tetragonal K3NbO8 in I-42m, #121, (110) biaxial strain, ε = +1% by DFT (PBEsol) → cell parameter a 6.797 Å, unit-cell parameter c 7.842 Å, ρ_calc 3.101 g cm⁻³, average nearest-neighbor distance ⟨dNN⟩ 1.829 Å, minimum first-shell distance around O 1.488 Å, first-shell O bond distance (max.) 1.488 Å [experiment: unstrained K3NbO8 (I-42m): a = 6.803 Å (powder X-ray diffraction)]